Computed values

r2SCAN+rVV10 gives Zr6Ti4ZnAg (space group I4/mmm, #139) a volume of 20 Å³/atom.
SevenNet-l3i5 (machine-learned potential) gives MgPb3S4 (space group C2/m, #12) a volume of 25 Å³/atom.
AM05 predicts that rock-salt SnSb (space group Fm-3m) has a volume of 29 Å³/atom. When it is measured, the volume is 28.79 Å³/atom (diffraction).
PBEsol predicts that In5PAs2Sb2 (space group Imm2) has a volume of 30 Å³/atom.
PBEsol predicts that Ti3TaIn2 (space group P4/mmm, #123) (at p = 2.5 GPa) has a volume of 18 Å³/atom.
r2SCAN+D3(BJ) gives Ca2CdIBr5 (space group Cm, #8) a volume of 33 Å³/atom.
r2SCAN gives copper germanium selenide (space group P31m, #157) a volume of 22 Å³/atom. Experimentally, Cu2GeSe3 (Cc) has a volume of 21.48 Å³/atom (293 K, diffraction).
WC gives Ag2SrSnCl6 (space group R3, #146) a volume of 27 Å³/atom.